Computed values

In the lab, MgAgSb (I-4c2) shows a volume of 22.27 Å³/atom (diffraction). MgAgSb in F-43m was studied in DFT-r2SCAN, where its volume equals 23.0 Å³ per atom.
Y20MnSi11 in Amm2 was studied in DFT (LDA), where its volume equals 23.1 Å³ per atom.
Within DFT-r2SCAN, Pb4ZnTiNb2O12 in Pma2 (spin-unpolarized) is found to have a volume of 13.6 Å³ per atom.
CsWN2 in Fd-3m was studied in DFT-r2SCAN, where its volume equals 20.7 Å³ per atom.